We ran PBEsol on CuInSn (space group Fmm2) and found that its volume is 20.8 A^3/atom. When PbZnSeTe (space group P2/m) is calculated with r2SCAN, the volume is 26.4 A^3/atom. We ran PBEsol on Ba3SrMg4 (space group P4/mmm) (+1.5% uniaxial strain along [001]) and found that its volume is 38.2 A^3/atom. When V$_4$ZnC$_2$As (space group P-6m2) (+1.5% uniaxial strain along [11-20]) is calculated with PBEsol, the volume is 11.7 A^3/atom. When InAlAs$_2$ (space group P3m1) (-1% biaxial strain in the (11-20) plane) is calculated with PET-OMAD-S (machine-learned potential), the volume is 25.2 A^3/atom. When HfSi$_2$ (space group P6$_2$22) is calculated with HSE06, the volume is 16.0 A^3/atom. In the lab, HfSi2 (Cmcm) shows a volume of 16.23 Å³/atom (diffraction). We ran PBEsol on NaCuGa$_2$Te$_4$ (space group I-42m) and found that its volume is 30.0 A^3/atom. When Mn$_5$C$_2$ (space group C2/c) is calculated with PBEsol, the volume is 8.7 A^3/atom. In the lab, it shows a volume of 9.66 Å³/atom (298 K, diffraction).